Calculated properties

## monoclinic CaSe3O8 (space group C2/c, #15)
Boltzmann equation in r²SCAN+rVV10 results
mean ratio of phonon line width to phonon frequency at room temperature (DFT-BTE, r2SCAN): 2.28 %

## rhombohedral AlGeSe (space group R-3m, #166)
Boltzmann equation in r²SCAN+rVV10 results
remark: relaxed again to a c axis 6% shorter than its try's
fractional contribution of intermode tunnelling to κph at room temperature from the phonon Boltzmann equation in r2SCAN: 0.24 %
mean ratio of phonon line width to phonon frequency at room temperature (DFT-BTE, r2SCAN): 0.57 %

## monoclinic hafnium zirconium carbide (HfZr2C2) (space group C2/c, #15)
Eliashberg theory (on r²SCAN's linear response, with PBEsol's spin-orbit correction) results
Sommerfeld constant from r2SCAN with any spin-orbit coupling correction included: 7.93 mJ/(mol K²)
r2SCAN superconducting critical temperature from the anisotropic Eliashberg equations with any spin–orbit coupling (SOC) correction applied: 0.6 K
dimensionless e-ph coupling constant: 0.38
Tc (isotropic Migdal–Eliashberg): 0.3 K
intrinsic London penetration depth: 63 nm
r2SCAN superconducting coherence length in the clean limit, including any spin-orbit correction: 1211 nm

## orthorhombic Ba2H2O (space group Ibam, #72), (100) facet
DFT-r2SCAN results
specific surface energy: 0.44 J/m^2

## Nd5AlSe4 (space group I4/m)
Meep, on r²SCAN results
wire-grid PER at 365 nm: 11.3 dB
WGP transmission T (λ = 365 nm): 64 %

## rhombohedral Hf-Zr-Ta-W compound HfZrTaW3 (space group R3m, #160), (10-17) facet
DFT-r2SCAN results
specific surface energy: 3.14 J/m^2

## Y3Rh4Hg (space group R-3m), (11-23) surface
DFT-PBEsol results
specific surface energy: 1.56 J/m^2

## Nb2SbS10 (space group P21212)
r²SCAN+D4 results
volume: 27.9 A^3/atom

## Mn2CoB2 (space group Cmmm), (111) surface
DFT-r2SCAN results
specific surface energy: 2.53 J/m^2

## tetragonal magnesium zirconium nitride (MgZr3N4) (space group I4/mmm, #139)
Meep, on r²SCAN results
wire-grid PER at 365 nm: 6.3 dB
WGP transmission T (λ = 365 nm): 78 %

## rhombohedral lanthanum protactinium sulfide (LaPaS4) (space group R-3m, #166)
r²SCAN's bands fitted to HSE06's (with spin-orbit coupling) results
SOC-included HSE06 gap of the input bands: 2.47 eV

## In2Se2S (space group I41md)
DFT-HSE06 results
net magnetic moment μ: 0.00 μB per atom

## cubic RaSiO3 (space group Pm-3m, #221)
r²SCAN, averaged at 300 K, over all directions results
avg. mh*: 1.23 m0

## monoclinic silver iron vanadium oxide (Ag3FeV2O8) (space group C2/c, #15)
DFT-HSE06 results
net magnetic moment μ: 0.00 μB per atom

## ZrNbN (space group P4/nmm), (001) surface
DFT-r2SCAN results
E_vac − EF: 2.96 eV

## rhombohedral Ba2NdSbO6 (space group R-3, #148)
the Hubbard-I limit (on PBEsol, with multiplets scaled to measurement) results
Hubbard-I f-ion valence: 3
Hubbard-I charge-transfer energy ΔCT (filled bands → f shell): 5.4 eV